Calculated properties

FeCu4CoAl6 (Amm2) by DFT-PBEsol => density of states within about 0.4 eV of the Fermi level 0.425 states/eV per atom
monoclinic HfTi₂PdNi₃P₄ (Pm, No. 6) by DFT-PBEsol => density of states within about 0.4 eV of the Fermi level 0.378 states/eV per atom
monoclinic Pb₅Ge₆C (Pm, No. 6) by HSE12 => density of states within about 0.4 eV of the Fermi level 0.321 states/eV per atom
Ni2AuCuSn4 (P-3m1) by DFT-PBEsol => density of states within about 0.4 eV of the Fermi level 0.418 states/eV per atom
orthorhombic TiWCo₅RuAl₄ (Pmmm, No. 47) by DFT (r2SCAN) => density of states within about 0.4 eV of the Fermi level 0.324 states/eV per atom, spin polarisation near the Fermi level 57.76 %, largest spin moment on one atom 0.961 μB
orthorhombic Ni₆Al₅Ga (Cmmm, No. 65) by hybrid DFT (HSE06) => density of states within about 0.4 eV of the Fermi level 0.309 states/eV per atom
orthorhombic Ta₃W₁₃ (Amm2, No. 38) by DFT-PBEsol => density of states within about 0.4 eV of the Fermi level 0.408 states/eV per atom
orthorhombic Zr₃Mo₁₃ (Amm2, No. 38), lattice fixed to that of V₃Mo₁₃ by hybrid DFT (HSE06) => density of states within about 0.4 eV of the Fermi level 0.492 states/eV per atom
trigonal BaSrZn₆In (P3m1, No. 156) by vdW-DF3-opt1 => density of states within about 0.4 eV of the Fermi level 0.480 states/eV per atom
cubic LaMn₇O₁₂, at a pressure of 2 GPa by DFT-PBEsol => density of states within about 0.4 eV of the Fermi level 0.470 states/eV per atom, spin polarisation near the Fermi level -25.87 %, largest spin moment on one atom 3.750 μB; vs expt.: LaMn7O12 (monoclinic quadruple perovskite I2/m, C2/m) at ambient pressure: ordered moment 3.86 μB (for Mn, 1.5 K, neutron powder diffraction)
orthorhombic CoNiSi₂ (Pmn2₁, No. 31) by DFT-PBEsol => density of states within about 0.4 eV of the Fermi level 0.421 states/eV per atom
rhombohedral Pd₃Ni₃Ag₂AuSn₆ (R3, No. 146) by r2SCAN+rVV10 => density of states within about 0.4 eV of the Fermi level 0.328 states/eV per atom
tetragonal Ir₈Li₃ZnGe₄ (I4/mmm, No. 139), lattice fixed to that of Co₈Li₃ZnGe₄ by DFT (LDA) => density of states within about 0.4 eV of the Fermi level 0.180 states/eV per atom
rhombohedral HfTa₃Nb₃C₇ (R3m, No. 160), at a pressure of 2.5 GPa by DFT-PBEsol => density of states within about 0.4 eV of the Fermi level 0.310 states/eV per atom
monoclinic Ni₈As₂P (C2/m, No. 12), under biaxial strain of +1.6% in the (001) plane by hybrid DFT (HSE06) => density of states within about 0.4 eV of the Fermi level 0.308 states/eV per atom
trigonal In₃B₃N₄P₂ (P3m1, No. 156), lattice fixed to that of Ga₃B₃N₄P₂ by rev-vdW-DF2 => density of states within about 0.4 eV of the Fermi level 0.151 states/eV per atom
ZrTi4Se10 (P-3m1), on the lattice of ZrTi4S10 by rVV10 => density of states within about 0.4 eV of the Fermi level 0.360 states/eV per atom, shear modulus (Hill average) 42.37 GPa, Young's modulus (Hill average) 107.9 GPa, elastic constant C11 147.1 GPa, elastic constant C12 45.42 GPa, elastic constant C13 48.52 GPa
orthorhombic Ir₆LiAl₅ (Cmmm, No. 65), +0.5% [001] uniaxial strain by MS-PBEl => density of states within about 0.4 eV of the Fermi level 0.205 states/eV per atom
TiBi2 (Pnma) by BEEF-vdW => density of states within about 0.4 eV of the Fermi level 0.677 states/eV per atom
NbMo3Se7Te (P3m1) by LAK => density of states within about 0.4 eV of the Fermi level 0.252 states/eV per atom
tetragonal Ag₁₂InSn₂ (I4/m, No. 87) by WC => density of states within about 0.4 eV of the Fermi level 0.269 states/eV per atom
trigonal VSiC₂ (P3m1, No. 156), +1% strain along [112̄0], no Poisson relaxation by HSE12s => density of states within about 0.4 eV of the Fermi level 0.220 states/eV per atom
Pb4Si7C (Pm) by hybrid DFT (HSE06) => density of states within about 0.4 eV of the Fermi level 0.162 states/eV per atom
monoclinic Cu₂GeS₃ (Cm, No. 8), ordered, space group Cm by DFT (LDA) => density of states within about 0.4 eV of the Fermi level 0.334 states/eV per atom, energy relative to the Imm2 order 79.85 meV/atom